DFT results

formula	space group	case	functional	result	measured
ordered Hf0.25Zr0.75O2	Pmm2	ε_biax = -3% in the (001) plane	DFT-PBEsol	lattice constant a 3.471 Å; unit-cell parameter b 6.941 Å; cell parameter along the c axis 5.244 Å; density 7.624 g/cm^3; average nearest-neighbor distance ⟨d_NN⟩ 2.041 Å; shortest center-to-vertex distance in the O coordination polyhedron 2.031 Å	-
AgCuS (silver copper sulfide)	Cmcm	-	DFT (LDA)	lattice constant a 3.837 Å; unit-cell parameter b 6.721 Å; cell parameter along the c axis 7.894 Å; density 6.638 g/cm^3; average nearest-neighbor distance ⟨d_NN⟩ 2.282 Å	a = 4.06, b = 6.66, c = 7.99 Å (diffraction, on the paper's own axes), density = 6.26 g/cm³ (stromeyerite, calculated from X-ray cell)
ordered In1.5Ga0.5O3	R3	ε_biax = -0.8% in the (0001) plane	DFT-PBEsol	lattice constant a 5.337 Å; cell parameter along the c axis 14.30 Å; density 7.203 g/cm^3; average nearest-neighbor distance ⟨d_NN⟩ 2.040 Å; shortest center-to-vertex distance in the O coordination polyhedron 1.965 Å; longest O–X distance (X = first-shell neighbor) 2.264 Å	-
KLaHf2O6	Amm2	at 8 GPa	DFT-PBEsol	lattice constant a 8.128 Å; unit-cell parameter b 5.663 Å; cell parameter along the c axis 5.664 Å; density 8.039 g/cm^3; average nearest-neighbor distance ⟨d_NN⟩ 2.163 Å; shortest center-to-vertex distance in the O coordination polyhedron 2.005 Å	-
VWS4	P-6m2	under 1 GPa	PBE+D3(BJ)	lattice constant a 3.140 Å; cell parameter along the c axis 11.72 Å; density 6.027 g/cm^3; average nearest-neighbor distance ⟨d_NN⟩ 2.372 Å; ⟨d⟩ from the V site to its 6 NNs 2.342 Å	-
MnFeBr4	-	two-dimensional (2D) nanosheet, uniaxial strain ε_yy = +1%, y in-plane and ⊥ shortest lattice vector	DFT-PBEsol	lattice constant a 3.704 Å; unit-cell parameter b 6.541 Å; average nearest-neighbor distance ⟨d_NN⟩ 2.604 Å; height difference Δz between the highest and lowest atoms 2.989 Å; shortest center-to-vertex distance in the Br coordination polyhedron 2.592 Å; longest Br–X distance (X = first-shell neighbor) 2.662 Å	-
In3Ga2P4As	R3m	-1.5% uniaxial strain along [0001]	DFT-PBE	lattice constant a 4.135 Å; cell parameter along the c axis 49.77 Å; density 4.614 g/cm^3; average nearest-neighbor distance ⟨d_NN⟩ 2.463 Å; shortest center-to-vertex distance in the As coordination polyhedron 2.512 Å; longest As–X distance (X = first-shell neighbor) 2.648 Å	-
In6P5As	Cm	uniaxial [001] strain of +1%	DFT-PBEsol	lattice constant a 7.236 Å; unit-cell parameter b 12.48 Å; cell parameter along the c axis 7.301 Å; density 4.924 g/cm^3; average nearest-neighbor distance ⟨d_NN⟩ 2.550 Å; shortest center-to-vertex distance in the As coordination polyhedron 2.610 Å	-